When Ca₂SbO₃(OH)₃ [No. 31] is calculated with HSE06, the theoretical band gap is 5.43 eV.

We ran r²SCAN on K₂TiGeSe₄ [No. 121] and found that its heat of formation is -1.12 eV per atom.

When Mg₃Ir₂H₆ [No. 164] is calculated with r²SCAN, the net magnetic moment μ is 0.00 μB per atom.

When B8 barium oxide is calculated with r²SCAN, the mh* along the heaviest direction is 1.80 m₀, the splitting between the top two valence bands at the VBM is 0.92 eV, the minimum CB to CB+1 separation ΔE_min around the CBM is 2.28 eV, the minimum splitting between the top two valence bands near the VBM is 0.00 eV, the average effective mass of the heavier carrier is 1.22 m₀ and the average effective mass m* of the heavier charge carrier relative to that of the lighter one is 2.09.

We ran a learned potential, quasi-harmonic to first order, on a structure that the potential relaxed and DFT didn't on MoNi₃Al₄ [No. 229] and found that its αL (directional avg., 300 K, ML potential) is 10.5 ppm/K, its linear thermal expansivity α averaged over 300–1000 K with a machine-learned force field is 11.4 ppm/K, its Grüneisen γ (300 K, ML potential) is 1.75, its thermal pressure coefficient αK_T at 300 K (MLIP) is 5.01 MPa/K, its MLIP-predicted coefficient of thermal expansion αa at 300 K is 10.5 ppm/K and its coefficient of thermal expansion in the b direction at 300 K calculated with a machine learning interatomic potential is 10.5 ppm/K.

We ran HSE06 on Sr2SnSiO6 [Fm-3m] and found that its atomic volume is 11.3 Å³ per atom.

When NiCr₂Se₂S₂ [No. 12] is calculated with r²SCAN+rVV10, the conduction-band density of states effective mass is 1.57 m₀, the m*e along the lightest axis is 0.62 m₀, the electron effective mass in the heaviest direction is 2.42 m₀, the CB to CB+1 separation ΔE at the CBM k-point is 0.81 eV, the valence-band DOS effective mass is 0.98 m₀ and the smallest principal effective mass of holes is 0.45 m₀.

We ran r²SCAN on LuCuS₂ [No. 156] and found that its ρ is 6.48 g/cm^3, its energy relative to the most stable decomposition products is -19 meV atom⁻¹ and its cohesion energy is 5.09 eV per atom.

We ran r²SCAN on NaGaS₂ [No. 33] and found that its theoretical band gap is 3.36 eV.

We ran r²SCAN+rVV10 on Bi(BF4)F2 [Cm] and found that its εs is 12.3.

We ran r²SCAN on BaTaNbO₆ [No. 26] and found that its position of the strongest infrared absorption line is 161 cm^-1, its band strength A of the most intense infrared absorption is 3708 km/mol per formula unit, its total integrated infrared absorption intensity per unit volume is 117.73 km/mol per Å³, its fraction of the total IR intensity in the strongest line is 25 % and its maximum phonon frequency ω_max at the Gamma point (no NAC) is 838 cm^-1.

We ran r²SCAN on Cs2KBi [P63/mmc] and found that its ρ is 3.99 g/cm^3, its energy relative to the most stable decomposition products is -8 meV atom⁻¹ and its cohesion energy is 1.65 eV per atom.

When ScSn₂SbO₈ [No. 3] is calculated with HSE06, the theoretical Eg^dir is 3.75 eV.

We ran r²SCAN on SrPdP [P213] and found that its transport spin polarisation Pt (negative for minority spin) is 0.0 %.

We ran r²SCAN on ScTiN₂ [No. 166] and found that its smallest principal value of ħω_p is 5.62 eV, its solar absorptance of a flat surface is 46 %, its visible light transmittance of a film 200 nm thick is 1 % and its principal plasma energy ratio ħω_p,mid/ħω_p,max is 1.

When Ba₃PbS₄ [No. 221] is calculated with r²SCAN+rVV10, the heat of formation is -1.99 eV per atom.

We ran r²SCAN+rVV10 on ordered ZnBr₃.₅Cl₀.₅ [No. 15] (remark: without LO-TO splitting) and found that its maximum zone-center phonon frequency (no LO-TO splitting) is 311 cm^-1.

When Mg2In [I41/amd] is calculated with PBEsol, the atomic volume is 22.2 Å³ per atom.

When ordered Cs₀.₅Rb₀.₅Br₂Cl [No. 31] is calculated with r²SCAN+rVV10, the atomic volume is 33.6 Å³ per atom.

We ran r²SCAN on Cs₃LuF₆ [No. 225] and found that its ε∞ is 2.15, its frequency of the softest optical mode at the Brillouin-zone center is -84 cm^-1 and its highest phonon frequency at Γ with the non-analytical term correction is 506 cm^-1.

We ran r²SCAN+rVV10 on potassium hexafluoroarsenate [No. 148] and found that its atomic volume is 14.5 Å³ per atom. Experimentally, it has a volume of 14.17 Å³/atom (291 K, diffraction).

When CaMgFeH6 [F-43m] is calculated with PBE, the net magnetic moment μ is 0.00 μB per atom.

When CsRb₂LuF₆ [No. 7] is calculated with r²SCAN, the ε∞ is 2.08, the frequency of the softest optical mode at the Brillouin-zone center is 30 cm^-1 and the highest phonon frequency at Γ with the non-analytical term correction is 477 cm^-1.

We ran HSE06 on ZnC₂H₅Cl [No. 31] and found that its theoretical band gap is 4.85 eV.

When K₄HgC₁₆ [No. 164] is calculated with PBEsol, the net magnetic moment μ is 0.00 μB per atom.

We ran HSE06 on LuSI [No. 59] and found that its theoretical band gap is 3.33 eV.

When NaAgSe [Cmcm] is calculated with HSE06, the theoretical band gap is 2.22 eV.

When ScTi₂B₄C [No. 166] is calculated with r²SCAN, the r2SCAN resistivity of a square wire of width 8 nm at 300 K is 25.5 micro-ohm cm.

We ran r²SCAN on LaDyAl2O6 [R32] and found that its heat of formation is -3.62 eV per atom.

When Ca₃Mg₂Cu₂As₄ [No. 164] is calculated with r²SCAN+rVV10, the heat of formation is -1.02 eV per atom.

We ran r²SCAN+rVV10 on YBF [No. 63] and found that its smallest principal value of ħω_p is 1.09 eV, its solar absorptance of a flat surface is 58 %, its Q_LSP (−ε′/ε″) at 633 nm is 0.00, its reflectivity at 633 nm is 43 %, its visible light transmittance of a film 10 nm thick is 82 % and its reflectance difference between polarizations at 633 nm is 70 points.

When scandium oxybromide [No. 59] is calculated with r²SCAN+D4, the theoretical band gap is 3.75 eV.